Within DFT-LDA, a tantalum-on-niobium substitution (TaNb) in Nb2In in No. 139 (1 in 18) is found to have an electronic density of states near the Fermi level (within about 0.4 eV) of 0.902 states/eV per atom. A ruthenium-on-palladium substitution (RuPd) (site 2 of 2) in α-NbPd3 (1 in 27) was studied in rMS-RPBEl, where its electronic density of states near the Fermi level (within about 0.4 eV) equals 0.519 states/eV per atom. Within vdW-DF2, a vanadium-on-niobium substitution (site 1 of 2) in Hf2ZrNb2S10 in No. 156 (1 in 6) is found to have an electronic density of states near the Fermi level (within about 0.4 eV) of 0.311 states/eV per atom, a degree of spin polarisation around EF of 10.10 %, a net magnetic moment of the simulation cell (spin only) of 2.74 Bohr magnetons and a largest atomic spin magnetic moment of 2.019 Bohr magnetons. Neutral antisite silicon on the copper sublattice (SiCu) (next to 2 Cu and 1 Si) in Ca3Cu4Si2 in No. 12 (27-atom cell) was studied in HSE06 hybrid DFT, where its electronic density of states near the Fermi level (within about 0.4 eV) equals 0.315 states/eV per atom. Within BEEF-vdW, an antimony-on-rhodium substitution (SbRh) in CsCl-type RhIn (1 in 16) is found to have an electronic density of states near the Fermi level (within about 0.4 eV) of 0.515 states/eV per atom. A neutral germanium interstitial (Ge_i) in ordered Ge0.75Si0.25 in No. 148 (64-atom cell) was studied in GFN1-xTB (tight binding) (remark: doubtful: the cell, or its vacuum, may be too small for this result), where its electronic density of states near the Fermi level (within about 0.4 eV) equals 0.267 states/eV per atom. MgYPd4Sn2 in No. 12 was studied in BEEF-vdW, where its electronic density of states near the Fermi level (within about 0.4 eV) equals 0.438 states/eV per atom. In experiments on PuBi (Fm-3m), the ordered moment is 0.5 μB (for Pu). Within GGA-PBEsol, PuBi in Fm-3m is found to have an electronic density of states near the Fermi level (within about 0.4 eV) of 3.829 states/eV per atom, a degree of spin polarisation around EF of 92.66 % and a largest atomic spin magnetic moment of 4.947 Bohr magnetons. A lithium-on-copper substitution (LiCu) (site 6 of 7) in Pt5Cu7 in No. 156 (14.3% Li) was studied in r2SCAN meta-GGA, where its electronic density of states near the Fermi level (within about 0.4 eV) equals 0.449 states/eV per atom. Within r2SCAN+D3(BJ)-ATM, YV2Pd9 in No. 123 is found to have an electronic density of states near the Fermi level (within about 0.4 eV) of 0.722 states/eV per atom, a degree of spin polarisation around EF of 42.71 % and a largest atomic spin magnetic moment of 1.620 Bohr magnetons. Within r2SCAN meta-GGA, MgSc2Ni in P4/mmm is found to have an electronic density of states near the Fermi level (within about 0.4 eV) of 0.715 states/eV per atom. A neutral nitrogen interstitial (N_i) in BaSr2Ca3 in No. 123 (24-atom cell) was studied in r2SCAN+SOC, where its electronic density of states near the Fermi level (within about 0.4 eV) equals 1.282 states/eV per atom. Within GGA-PBEsol, K3HfTa2O9 in No. 164 is found to have an electronic density of states near the Fermi level (within about 0.4 eV) of 0.403 states/eV per atom. A neutral Rh vacancy in MnRhAsO in P4/nmm (32-atom cell) was studied in r2SCAN+rVV10, where its electronic density of states near the Fermi level (within about 0.4 eV) equals 0.273 states/eV per atom, its net magnetic moment of the simulation cell (spin only) equals 0.000 Bohr magnetons and its largest atomic spin magnetic moment equals 4.072 Bohr magnetons. A tantalum-on-lead substitution (TaPb) in PbO2 in No. 62 (1 in 8) was studied in TM, where its electronic density of states near the Fermi level (within about 0.4 eV) equals 0.084 states/eV per atom. Within HISS, Sr2Pt4NiGe3 in No. 115 is found to have an electronic density of states near the Fermi level (within about 0.4 eV) of 0.446 states/eV per atom. Within HSE06 hybrid DFT, a neutral La vacancy in La3ScO in Pm-3m (35-atom cell) is found to have an electronic density of states near the Fermi level (within about 0.4 eV) of 0.805 states/eV per atom. Within HSE06 hybrid DFT, neutral antisite palladium on the silver sublattice (PdAg) in Pd6AuAg in No. 123 (32-atom cell) is found to have an electronic density of states near the Fermi level (within about 0.4 eV) of 0.892 states/eV per atom. A lithium-on-hafnium substitution (LiHf) (4-fold site) in Hf3Ge2 in No. 127 (1 in 18) was studied in GGA-PBEsol, where its electronic density of states near the Fermi level (within about 0.4 eV) equals 0.579 states/eV per atom. Within HSE06 hybrid DFT, a silver-on-nickel substitution (AgNi) (next to 2 In, 8 Ni and 2 Ta) in TaNi6In in No. 123 (1 in 24) is found to have an electronic density of states near the Fermi level (within about 0.4 eV) of 0.263 states/eV per atom. A bismuth-on-tantalum substitution (BiTa) in beta-Ta2N (1 in 18) was studied in optB88-vdW, where its electronic density of states near the Fermi level (within about 0.4 eV) equals 0.409 states/eV per atom. Within DFT-LDA, LaScGa6 in No. 123 is found to have an electronic density of states near the Fermi level (within about 0.4 eV) of 0.432 states/eV per atom. Mn3Cu3Se8 in No. 166 was studied in OFR2, where its electronic density of states near the Fermi level (within about 0.4 eV) equals 0.525 states/eV per atom, its degree of spin polarisation around EF equals 5.60 % and its largest atomic spin magnetic moment equals 2.862 Bohr magnetons. Within r2SCAN meta-GGA, a neutral rhodium interstitial (Rh_i) in YRhAu2 in No. 139 (36-atom cell) is found to have an electronic density of states near the Fermi level (within about 0.4 eV) of 0.406 states/eV per atom.